Simulation summary

* Nb4Fe2NiPtSn4 [I-4]: MACE-MPA-0 (machine-learned potential) volume 18 Å³/atom
* HfTi2SiO8 [Cmm2], Bi substituting for Ti (site 2 of 2), on 1 of 4 sublattice sites: SCAN+rVV10 (remark: doubtful: it includes the strain energy of another functional's geometry) substitution energy 8.7 eV
* In4S2Se3Te, neutral Te-on-S antisite (site 1 of 2) in a sheet, 20-atom cell: r2SCAN+SOC (remark: doubtful) electron affinity 5.3 eV
* BaAuO2 [P63/mmc], F substituting for O, 1 in 16: DFT (LDA) (remark: doubtful: it includes the strain energy of another functional's geometry) substitution energy -2.0 eV
* NaBaIrH6 [F-43m], neutral Na-on-Ir antisite, 72-atom cell: DFT-PBEsol calculated widest gap near the Fermi level 2.437 eV, calculated gap between filled and empty levels 0.135 eV
* zinc blende aluminum antimonide: HSE06+SOC calculated widest gap near the Fermi level 1.630 eV, calculated gap between filled and empty levels 1.630 eV [experimental value: band gap = 1.62 eV (cubic, 298 K)]
* CaAlGaB2O7 [R3c]: DFT-PBEsol energy of mixing from CaAl2B2O7 and CaGa2B2O7 in the R-3c structure -1.501 meV/atom
* ZrTa2Al4 [I4/mmm], (101) surface, 8.4 Å film: DFT-PBEsol calculated band gap 0.0 eV
* ordered Cd0.875Hg0.125S [P3m1], neutral Cd vacancy (site 4 of 7), 48-atom supercell: DFT-PBEsol (remark: doubtful: the moment doesn't fit the electron count, so bands are partly filled on this k-mesh) net spin moment of the cell 0.657 μB, largest spin moment on one atom 0.092 μB
* TaCu, (101) film, about 10 Å thick ({221} on the underlying cubic axes), with Ag for the outermost Cu: MS-B86bl density of states within about 0.2 eV of the Fermi level 0.752 states/eV per atom
* wolframite-type MgMoO4 [P2/c], Ru substituting for Mg, 1 in 4: DSH (remark: doubtful) calculated widest gap near the Fermi level 2.695 eV [experimental value: MgMoO4 (C2/m): optical gap = 4.97 eV (the energy at which the edge's Urbach tails converge, from 100 to 500 K, by optical absorption, on a single crystal)]
* Ti5Ge3 (titanium germanide) [P6_3/mcm], Cu substituting for Ge, on 1 of 12 sublattice sites: DFT-HSE06 density of states within about 0.4 eV of the Fermi level 0.432 states/eV per atom
* ScPd14Zn intermetallic [P4/mmm], neutral Pd vacancy (site 3 of 5), 32-atom supercell: DFT-r2SCAN mean outward shift of the defect site's first shell of neighbours -0.033 Å, largest shift of a host atom 0.041 Å
* Ta2TiO6 [C2/m]: DFT-r2SCAN density of states within about 0.4 eV of the Fermi level 0.366 states/eV per atom, spin polarisation near the Fermi level 37.20 %, largest spin moment on one atom 0.922 μB
* Ni2InSn2 intermetallic [Pmmn], (100) facet, film thickness 8.8 Å: rev-vdW-DF2 (remark: doubtful: it includes the strain energy of another functional's geometry) surface energy 0.8 J/m2
* CaPtGa intermetallic [P-6m2], (11-20) facet, film thickness 6.4 Å: r2SCAN+SOC density of states within about 0.2 eV of the Fermi level 0.572 states/eV per atom